DFT (PBEsol) run on RuFe (Pm-3m) finished: DOS near EF (about ±0.2 eV) = 1.259 states/eV per atom, mean Fermi velocity ⟨vF⟩ = 4.099 10⁵ m/s, spin polarization near the Fermi level = -24.34 %, maximum local spin moment = 2.361 μB, relative energy E_rel (reference: Cmmm structure) = -92.39 meV atom⁻¹
DFT (PBEsol) run on LiCrRu2 (Fm-3m, cubic) finished: DOS near EF (about ±0.2 eV) = 0.802 states/eV per atom, mean Fermi velocity ⟨vF⟩ = 3.517 10⁵ m/s, Voigt–Reuss–Hill shear modulus = 85.60 GPa, aggregate Young's modulus Y (VRH) = 228.7 GPa, C11 = 335.7 GPa, C12 = 180.3 GPa
DFT (PBEsol) run on delta-HfN finished: DOS near EF (about ±0.2 eV) = 0.300 states/eV per atom, mean Fermi velocity ⟨vF⟩ = 11.01 10⁵ m/s, Voigt–Reuss–Hill shear modulus = 171.5 GPa, aggregate Young's modulus Y (VRH) = 430.2 GPa, C11 = 650.2 GPa, C12 = 112.7 GPa [experimental value: shear modulus = 202 GPa (cubic), Young's modulus = 498 GPa (rock salt, orientation average from single-crystal elastic constants), C11 = 679 GPa (rock salt), C12 = 119 GPa (295 K, neutron scattering)]
SCAN run on Zr2AgC (P63/mmc, hexagonal), ε_biax = +1% in the (0001) plane finished: DOS near EF (about ±0.2 eV) = 0.836 states/eV per atom
r2SCAN meta-GGA run on rock-salt ZrN (Fm-3m) finished: DOS near EF (about ±0.2 eV) = 0.323 states/eV per atom, mean Fermi velocity ⟨vF⟩ = 10.50 10⁵ m/s, Voigt–Reuss–Hill shear modulus = 156.2 GPa, aggregate Young's modulus Y (VRH) = 391.6 GPa, C11 = 557.9 GPa, C12 = 117.9 GPa [experimental value: shear modulus = 159 GPa (NaCl type), Young's modulus = 510 GPa (fcc), C11 = 471 GPa (295 K, neutron scattering), C12 = 88 GPa (295 K, neutron scattering)]
DFT-LDA run on Nb3Sn (Pm-3m) finished: DOS near EF (about ±0.2 eV) = 1.028 states/eV per atom
rSCAN run on Hg2O (Pn-3m, cubic) (remark: doubtful) finished: DOS near EF (about ±0.2 eV) = 0.349 states/eV per atom
r2SCAN+rVV10 run on SbGaSeTe2 (R3m) finished: DOS near EF (about ±0.2 eV) = 0.137 states/eV per atom
vdW-DF-cx run on TiHf2CN2 (P-3m1, trigonal) finished: DOS near EF (about ±0.2 eV) = 0.329 states/eV per atom
r2SCAN meta-GGA run on WPb2 (P6222, hexagonal) finished: DOS near EF (about ±0.2 eV) = 0.583 states/eV per atom
DFT (PBE) run on Fe3CoB4 (Imm2) finished: DOS near EF (about ±0.2 eV) = 0.564 states/eV per atom, spin polarization near the Fermi level = -54.72 %, maximum local spin moment = 1.612 μB
DFT (PBEsol) run on Sc2ZnSi (P4/mmm, tetragonal), under an applied pressure of 6 GPa finished: DOS near EF (about ±0.2 eV) = 0.620 states/eV per atom, mean Fermi velocity ⟨vF⟩ = 2.944 10⁵ m/s